At the OFR2 level, intermetallic TiVCr (Imma, #74) (constrained to the TiTaCr lattice) shows a density of states within about 0.2 eV of the Fermi level of 1.222 states/eV per atom. At the r²SCAN level, Pb$_5$SnSe$_6$ (lead tin selenide) (P-3m1, #164) shows a volume of 29.1 Å³ per atom. According to HSEsol, SrHfO$_3$ (strontium hafnium oxide) (Cmcm, #63) has a theoretical smallest direct gap of 4.884 eV. Experiment gives SrHfO3 (Pnma) a band gap of 6.1 eV (film, spectroscopic ellipsometry). According to PBEsol, Ga$_4$AlAsBi$_4$ (Imm2, #44) has a density of states within about 0.2 eV of the Fermi level of 0.089 states/eV per atom. According to vdW-DF-cx, intermetallic RuMo$_4$Ni (P3m1, #156) (under 5 GPa pressure) has a density of states within about 0.2 eV of the Fermi level of 0.959 states/eV per atom. At the r²SCAN level, intermetallic Mo$_2$Ag$_2$CoAl$_3$ (P4mm, #99) shows a density of states within about 0.2 eV of the Fermi level of 0.423 states/eV per atom, a spin polarisation near the Fermi level of -6.39 %, a shear modulus (Hill average) of 58.43 GPa, a Young's modulus (Hill average) of 155.3 GPa, an elastic constant C11 of 203.2 GPa and an elastic constant C12 of 178.5 GPa. According to optB88-vdW, W4CoP (P4/mcc) has a volume of 14.2 Å³ per atom. At the r2SCAN-L level, RbRuO$_3$ (rubidium ruthenium oxide) (R-3m, #166) (remark: doubtful: the average over energy may be far from the value at the Fermi level itself, and can even change the other way) shows a density of states within about 0.2 eV of the Fermi level of 0.500 states/eV per atom. According to r2SCANh, Hg3ZnS2Se2 (Cmm2) (-3% uniaxial strain along [100]) has a theoretical band gap of 0.53 eV. At the r²SCAN level, MgPd5Al4 (P4/mmm) (-1% biaxial strain in the (100) plane) shows a density of states within about 0.2 eV of the Fermi level of 0.323 states/eV per atom and a mean in-plane stress, positive in tension of -1.517 GPa. At the HSE06+D3(BJ) level, C$_5$H$_5$NO$_3$S (P2$_1$/c, #14) shows a volume of 9.7 Å³ per atom. Experimentally, it has a volume of 10.26 Å³/atom (298 K, diffraction). At the PBEsol level, intermetallic LiAg$_2$ (Fd-3m, #227) shows a Poisson's ratio (Hill average) of 0.314, a longitudinal speed of sound in a polycrystal of 3.971 km/s, a transverse speed of sound in a polycrystal of 2.068 km/s and an elastic Debye temperature of 259.6 K.